Computed values

DFT (PBE) gives tetragonal TiNbRu4Al2 [P4/mmm] (remark: doubtful) an electronic DOS in a window of about ±0.4 eV centered on the Fermi energy of 0.467 states/eV per atom. DFT (PBE) gives O_i^0 in B1 TaC (32 atoms/cell) an electronic DOS in a window of about ±0.4 eV centered on the Fermi energy of 0.306 states/eV per atom. DFT (PBEsol) gives a neutral N interstitial in Mo [Im-3m] (32-atom cell) an electronic DOS in a window of about ±0.4 eV centered on the Fermi energy of 0.690 states/eV per atom. RPBE predicts that Al_Zn (site 1 of 2) in orthorhombic Ag3Zn3Ga2 [Amm2] (1 in every 12 substituted) has an electronic DOS in a window of about ±0.4 eV centered on the Fermi energy of 0.253 states/eV per atom. DFT (r2SCAN) predicts that tetragonal Fe2As [P4/nmm] has an electronic DOS in a window of about ±0.4 eV centered on the Fermi energy of 0.577 states/eV per atom, a spin polarisation near the Fermi level of -36.73 % and a max. atomic spin moment m_s of 2.945 μ_B. In the lab, Fe2As (P4/nmm) shows an ordered moment of 2.05 μB (for Fe, on the Fe site with the larger moment). DFT (PBE) predicts that Ge_Te^0 (next to 3 Sb and 3 Te) in rhombohedral GeSb2Te4 [R-3m] (28 atoms/cell) has an electronic DOS in a window of about ±0.4 eV centered on the Fermi energy of 0.432 states/eV per atom. DFT (r2SCAN) predicts that orthorhombic Pd2SiGe [Pmc21] has an electronic DOS in a window of about ±0.4 eV centered on the Fermi energy of 0.252 states/eV per atom. DFT (PBEsol) predicts that orthorhombic Sr2Pd3AuGe4 [C222] has an electronic DOS in a window of about ±0.4 eV centered on the Fermi energy of 0.495 states/eV per atom and a ΔH_mix relative to SrPd2Ge2 (I4/mmm) and SrAu2Ge2 (I4/mmm) of -0.266 meV atom⁻¹. DFT (PBE) gives Nb_Ta (site 1 of 2) in trigonal TaSiC2 [P3m1] ((0001) biaxial strain ε_∥ = +1.5% (ordered-cell indexing), 1 of 8 sublattice sites) an electronic DOS in a window of about ±0.4 eV centered on the Fermi energy of 0.244 states/eV per atom. PBE+D3(BJ) predicts that monoclinic W2ReMoS7Se [Pm] has an electronic DOS in a window of about ±0.4 eV centered on the Fermi energy of 0.226 states/eV per atom and a ΔH_mix relative to W2Mo2S7Se (Pm) and W2Re2S7Se (Pm) of -2.757 meV atom⁻¹. PBE+D4 gives Al_Si (5-fold site) in orthorhombic SrHg2Si2 [Imm2] ((001) biaxial strain ε_∥ = -1.2% (ordered-cell indexing), 12.5% Al) an electronic DOS in a window of about ±0.4 eV centered on the Fermi energy of 0.306 states/eV per atom. DFT (PBEsol) gives W_Cr in orthorhombic CrB (1 in every 12 substituted) an electronic DOS in a window of about ±0.4 eV centered on the Fermi energy of 0.673 states/eV per atom. PBE+D3(BJ) predicts that v_Te^0 (site 2 of 3) in trigonal Hf4S2Se3Te3 [P3m1] (36 atoms/cell) has an electronic DOS in a window of about ±0.4 eV centered on the Fermi energy of 0.308 states/eV per atom. DFT (r2SCAN) predicts that tetragonal TaTiRu3Co3 [P4mm] has an electronic DOS in a window of about ±0.4 eV centered on the Fermi energy of 1.140 states/eV per atom. DFT (PBE) gives Hf_Zr^0 in tetragonal ZrHfN2 [P4/mmm] (32 atoms/cell) an electronic DOS in a window of about ±0.4 eV centered on the Fermi energy of 0.300 states/eV per atom. DFT (PBE) predicts that delta2-MoN has an electronic DOS in a window of about ±0.4 eV centered on the Fermi energy of 0.729 states/eV per atom.